Within HSE06 hybrid DFT, lizardite (Mg₃Si₂O₅(OH)₄) in P31m is found to have a computed lowest direct bandgap of 6.28 eV.
Within HSE06 hybrid DFT, RaCdSiTe₄ in Ama2 is found to have a computed lowest direct bandgap of 1.79 eV and a computed Eg (with SOC) of 1.37 eV.
Be₈Ge₈BiP₁₅ in P1 was studied in r2SCANh, where its computed lowest direct bandgap equals 1.25 eV, its computed Eg (with SOC) equals 0.99 eV and its formation energy with respect to competing phases equals 54 meV per atom.
MnHfW3O12 in R-3 was studied in HSE06 hybrid DFT, where its computed lowest direct bandgap equals 4.15 eV, its calculated density equals 4.85 g/cm³ and its formation energy with respect to competing phases equals -7 meV per atom.
Within HSE06 hybrid DFT, Ba₂ScInTe₅ in Cmc2₁ is found to have a computed lowest direct bandgap of 1.50 eV and a computed Eg (with SOC) of 1.23 eV.
AlSn₂NbO₆ in R3 was studied in r2SCANh, where its computed lowest direct bandgap equals 2.97 eV, its computed Eg (with SOC) equals 2.60 eV, its calculated density equals 4.66 g/cm³ and its formation energy with respect to competing phases equals 58 meV per atom.
ZnGa2SnN4 in Pmn21 was studied in HSE06 hybrid DFT, where its computed lowest direct bandgap equals 2.08 eV and its computed Eg (with SOC) equals 2.08 eV.
Within HSE06 hybrid DFT, Ba₂HoGaSe₅ in P-1 (remark: 4f levels left out) is found to have a computed lowest direct bandgap of 2.82 eV and a computed Eg (with SOC) of 2.38 eV.
Mo2Sb2O11 in P-1 was studied in HSE06 hybrid DFT, where its computed lowest direct bandgap equals 2.67 eV.
Within HSE06 hybrid DFT, LuPuO₄ in C2/m is found to have a computed lowest direct bandgap of 1.84 eV.
Ca₂ZrO₄ in Pbam was studied in HSE06 hybrid DFT, where its computed lowest direct bandgap equals 5.47 eV and its computed Eg (with SOC) equals 5.47 eV.
Within HSE06 hybrid DFT, InAl₃N₄ in I-42m is found to have a computed lowest direct bandgap of 3.77 eV and a computed Eg (with SOC) of 3.76 eV.
InSn2Te2I in Cmcm was studied in HSE06 hybrid DFT, where its computed lowest direct bandgap equals 0.33 eV.
Mg₂Ge₃O₈ in P4₃32 was studied in HSE06 hybrid DFT, where its computed lowest direct bandgap equals 5.45 eV, its calculated density equals 4.68 g/cm³ and its formation energy with respect to competing phases equals 37 meV per atom.
Ga₉Al₇O₂₄ in P1 was studied in HSE06 hybrid DFT, where its computed lowest direct bandgap equals 5.30 eV and its computed Eg (with SOC) equals 5.30 eV.
AgMg₂GaSe₄ in I-42m was studied in HSEsol, where its computed lowest direct bandgap equals 2.43 eV, its computed Eg (with SOC) equals 2.35 eV, its calculated density equals 4.50 g/cm³ and its formation energy with respect to competing phases equals 17 meV per atom.
CaZn(CO₃)₂ in P-4n2 was studied in HSE06 hybrid DFT, where its computed lowest direct bandgap equals 5.79 eV.
In experiments on TaO2F (Pm-3m), the optical gap is 4.1 eV (powder, diffuse reflectance). tantalum dioxyfluoride (TaO₂F) in P6/mmm was studied in HSE06 hybrid DFT, where its computed lowest direct bandgap equals 5.02 eV.
Within HSE06 hybrid DFT, MgSn(CO3)2 in R-3 is found to have a computed lowest direct bandgap of 5.03 eV, a calculated density of 3.79 g/cm³ and a formation energy with respect to competing phases of 72 meV per atom.
Within HSE06 hybrid DFT, La2UO6 in Fddd is found to have a computed lowest direct bandgap of 3.14 eV.
Within r2SCAN meta-GGA, KCuP₂S₆ in I4/mcm (spin-unpolarized) is found to have a computed lowest direct bandgap of 1.11 eV.
SrSnAs₂ in C2/c was studied in r2SCANh, where its computed lowest direct bandgap equals 1.43 eV, its calculated density equals 4.98 g/cm³ and its formation energy with respect to competing phases equals 42 meV per atom.
Within HSE06 hybrid DFT, La3BiMgO4 in I4mm is found to have a computed lowest direct bandgap of 0.83 eV.
Within HSE06 hybrid DFT, BeSi₃O₇ in Aem2 is found to have a computed lowest direct bandgap of 7.73 eV, a calculated density of 2.52 g/cm³ and a formation energy with respect to competing phases of 33 meV per atom.
Ba₄Fe₆O₁₂(SeO₄) in I-43m was studied in HSE06 hybrid DFT, where its computed lowest direct bandgap equals 4.45 eV and its computed Eg (with SOC) equals 4.44 eV.
Within HSE06 hybrid DFT, Cu4Mg4NiO9 in C2/m is found to have a computed lowest direct bandgap of 3.04 eV, a calculated density of 5.31 g/cm³ and a formation energy with respect to competing phases of 50 meV per atom.
In experiments on Al0.5In0.5P (alloy, F-43m), the smallest direct gap is 2.69 eV (film, 5 K). Within HSE06+D3, InAlP₂ in I-42d is found to have a computed lowest direct bandgap of 2.29 eV, a computed Eg (with SOC) of 2.27 eV, a calculated density of 3.83 g/cm³ and a formation energy with respect to competing phases of -2 meV per atom.
Experimentally, Ca3N2 (α, anti-bixbyite, Ia-3) has a band gap of 1.55 eV. Within HSE06 hybrid DFT, calcium nitride (Ca₃N₂) in C2/m is found to have a computed lowest direct bandgap of 2.31 eV.
TiSi₃O₈ in P2 was studied in HSE06 hybrid DFT, where its computed lowest direct bandgap equals 6.09 eV, its calculated density equals 2.50 g/cm³ and its formation energy with respect to competing phases equals 35 meV per atom.
Within HSE06 hybrid DFT, Ba3PtO4 in P-1 is found to have a computed lowest direct bandgap of 2.02 eV and a computed Eg (with SOC) of 1.88 eV.
CsAlTe₂ in C2/c was studied in HSE06 hybrid DFT, where its computed lowest direct bandgap equals 3.08 eV and its computed Eg (with SOC) equals 2.78 eV.
AgZnBeAlTe₄ in I-4 was studied in HSE06 hybrid DFT, where its computed lowest direct bandgap equals 2.50 eV.